Computed values

r²SCAN gives ErAl3C3 [#194] a volume per atom of 12.3 A^3/atom.
r²SCAN gives BaIr2B2 [I4/mmm] a volume per atom of 17.8 A^3/atom.
r²SCAN gives U3Sb2N3 [#129] a volume per atom of 19.7 A^3/atom.
r2SCAN+rVV10 gives NiBi3 [#62] a volume per atom of 26.1 A^3/atom.
r²SCAN gives Cd2Ti4N3 [R-3m] a volume per atom of 12.7 A^3/atom.
r2SCAN+U predicts that MnFeO3 [#146] has a volume per atom of 10.1 A^3/atom.
r²SCAN predicts that RbTeF5 [#63] has a volume per atom of 19.5 A^3/atom. In the lab, RbTeF5 (Pnma) shows a volume of 18.03 Å³/atom (diffraction).
r2SCAN+U gives Na4Fe5O10 [#2] a volume per atom of 11.1 A^3/atom.
r2SCAN+rVV10 gives YI3 [#148] a volume per atom of 42.2 A^3/atom. In experiments on it, the volume is 42.23 Å³/atom (293 K, diffraction).
r²SCAN predicts that Sn [#64] has a volume per atom of 37.5 A^3/atom. Experiment gives Sn (I41/amd) a volume of 27.06 Å³/atom (298 K, diffraction).
r²SCAN predicts that Li2ZnCl4 [#227] has a volume per atom of 19.6 A^3/atom. In experiments on it, the volume is 19.77 Å³/atom (diffraction).
r²SCAN gives RbCuO [I41/amd] a volume per atom of 23.9 A^3/atom. In the lab, RbCuO (I4/m) shows a volume of 22.12 Å³/atom (diffraction).
r2SCAN+rVV10 predicts that SrCu2S2 [#139] has a volume per atom of 17.5 A^3/atom.
r²SCAN gives Mg2Tl [#63] a volume per atom of 22.9 A^3/atom.
r2SCAN+rVV10 predicts that Rb2NaAu3Bi2 [#160] has a volume per atom of 30.2 A^3/atom.
r²SCAN predicts that Th2Fe2Co15 [R-3m] has a volume per atom of 13.0 A^3/atom.